InGaAl2N4 (space group P3m1) | LAK | theoretical E_g (direct) 2.000 eV
HfPtSi2 (space group Pmma) | r2SCAN meta-GGA | formation energy per atom -0.6 eV atom⁻¹
GeSn2N4 (space group Pm) | DFT (PBEsol) (remark: without LO-TO splitting) | ω_max(Γ) 831 cm^-1
CuAu-I ordered InGaAs2 (space group P-4m2), at 3 GPa | PET-MAD-S 1.6 (machine-learned potential) | cell volume per atom 24 Å^3/atom
TaPI (space group P3m1) | PET-MAD-S 1.6 (machine-learned potential) (remark: doubtful: it includes the strain energy of another functional's geometry) | formation energy per atom -0.4 eV atom⁻¹
Sn7C (space group P-43m), -3% equibiaxial strain in (001) | PET-OMat-S (machine-learned potential) (remark: without LO-TO splitting) | ω_max(Γ) 416 cm^-1
Ge6Si5C (space group P3m1) | SevenNet-0 (machine-learned potential) | lowest Γ-point phonon frequency excluding acoustic modes (imaginary reported as negative) 45.66 cm^-1
BiFeO3 (space group R3c), +2% equibiaxial strain in (10-10) | r2SCAN meta-GGA | density of states N(E) averaged over approximately E_F ± 0.2 eV 0.353 states/eV per atom | spin polarisation near the Fermi level -42.05 % | largest atomic spin magnetic moment 3.511 Bohr magnetons; vs expt.: unstrained BiFeO3 (perovskite, R3c): ordered moment 3.7 μB (for Fe, neutron diffraction)
Hg2HfSe4 (space group I-4) | RPBE | Θ_D (elastic) 123.5 K
PbGeSi2O8 (space group Pm) | DFT (PBE) | cell volume per atom 10 Å^3/atom
Mo4Cr4CN7 (space group P3m1), +2.4% biaxial (0001) strain at constant perpendicular cell length | PET-MAD-S 1.6 (machine-learned potential) | strain-induced change in total energy 23.45 meV/atom | mean in-plane normal stress in the tension-positive convention 16.20 GPa
ordered Sc0.5Ga0.5N (space group P4/mmm), -2.4% [100] uniaxial strain, lateral dimensions fixed | r2SCAN meta-GGA | theoretical E_g 0.0 eV
AlGa2P3 (space group P3m1) | MACE-MPA-0 (machine-learned potential) | cell volume per atom 21 Å^3/atom
palmierite-type Sr3V2O8, [0001] axis strained uniaxially by -1.2% | DFT (PBEsol) | m_e* 1.99 m₀
Ga3Al3P5Sb (space group P3m1) | PET-OMat-S (machine-learned potential) | K_0 69 GPa
Si5C3Ge2 (space group R3m), at 10 GPa | GFN1-xTB (tight binding) | cell volume per atom 15 Å^3/atom
AgIn (space group P-6m2) | r2SCAN meta-GGA | lowest Γ-point phonon frequency excluding acoustic modes (imaginary reported as negative) 70.56 cm^-1
YInAl2N4 (space group Cm), using the YInGa2N4 cell parameters | r2SCAN meta-GGA (remark: doubtful) | hole conductivity effective mass (directional harmonic mean) 0.599 m₀
rock-salt SrS (space group Fm-3m) | HSE06@PBE | theoretical E_g (direct) 4.063 eV; vs expt.: smallest direct gap 4.83 eV (NaCl type, single crystal, 2 K, direct gap at X point)
ordered Hf0.5Zr0.5O2 (space group P-4m2), +3% equibiaxial strain in (100) | DFT (PBEsol) | lowest Γ-point phonon frequency excluding acoustic modes (imaginary reported as negative) -95.96 cm^-1 | mean clamped-ion dielectric constant 5.306 | zero-frequency electronic refractive index (directional average) 2.304
ordered InSe0.5S0.5 (space group Pm), -1.2% equibiaxial strain in (001) | PBE+D3(BJ) | m_e* 0.12 m₀
baddeleyite (ZrO2), -0.75% equibiaxial strain in (001) | rigid-ion Morse (force field) | cell volume per atom 12 Å^3/atom; vs expt.: unstrained ZrO2 (P21/c): volume 11.74 Å³/atom (diffraction)
rutile MgF2 | DFT (PBE) | theoretical E_g (direct) 7.120 eV; vs expt.: optical gap 11.8 eV (single crystal)
Sn2W2Se5Te3 (space group P3m1) | rev-vdW-DF2 | formation energy per atom -0.1 eV atom⁻¹
KInTi2O6 (space group P4/mmm), at 5 GPa | r2SCAN meta-GGA | theoretical E_g (direct) 1.494 eV
simple cubic Sb | PW91 (remark: doubtful) | density of states N(E) averaged over approximately E_F ± 0.2 eV 0.516 states/eV per atom
tetragonal perovskite PbTiO3, [100] axis strained uniaxially by +1.2% | GW (G0W0 from PBE) | theoretical E_g (direct) 4.412 eV
ordered In0.75Ga0.25Sb (space group Cm) | DFT (PBE) | cell volume per atom 35 Å^3/atom
Eu3GaAl2Si3 (space group P6_3/mmc) | PBE+U | largest atomic spin magnetic moment 6.730 Bohr magnetons
ordered Ta1.5Nb0.5O5 (space group Pm), +1.6% equibiaxial strain in (001) | PET-MAD-S 1.6 (machine-learned potential) | cell volume per atom 14 Å^3/atom
Zr5SnN6 (space group C2/m) | DFT (PBEsol) | density of states N(E) averaged over approximately E_F ± 0.4 eV 0.338 states/eV per atom
TaVO5 (space group Cmmm) | r2SCAN meta-GGA | cell volume per atom 17 Å^3/atom; vs expt.: TaVO5 (Pnma): volume 16.19 Å³/atom (diffraction)